Li2Si3O7 (Pbcm): theory against experiment

Volume. Calculations give 12.21 Å³/atom with rigid-ion Morse (force field), 11.93 Å³/atom with DFT (r2SCAN), 11.8 Å³/atom with r2SCAN+rVV10, 12.02 Å³/atom with hybrid DFT (HSE06), 12.05 Å³/atom with DFT (PBEsol) and 12.35 Å³/atom with PET-OMat-S (machine-learned potential). In the lab it is 11.95 Å³/atom (298 K, diffraction).